First-principles data

According to DFT-r2SCAN, Cs11La13N2S20Se3 [Pm] has an average volume per atom of 31.8 Å3/atom.

At the DFT-r2SCAN level, AsIrKPtSi [Imm2] shows an average volume per atom of 21.6 Å3/atom.

At the DFT-r2SCAN level, C5Hf2MoNbZr [P6_3mc] shows an average volume per atom of 11.8 Å3/atom.

According to HSE06+D3, Cs2S [P6_3/mmc] has an average volume per atom of 42.3 Å3/atom. As measured, Cs2S (Pnma) has a volume of 39.93 Å³/atom (diffraction).

According to DFT-PBEsol, Hf3C2Sb2 [P-3m1] has an average volume per atom of 18.7 Å3/atom.

At the r2SCAN+U level, O12V5 [P-1] shows an average volume per atom of 12.2 Å3/atom.

At the DFT-r2SCAN level, Ge5Ir6K3Si [Imm2] shows an average volume per atom of 19.7 Å3/atom.

At the DFT-r2SCAN level, OSb2Sr4 [I-42d] shows an average volume per atom of 40.5 Å3/atom.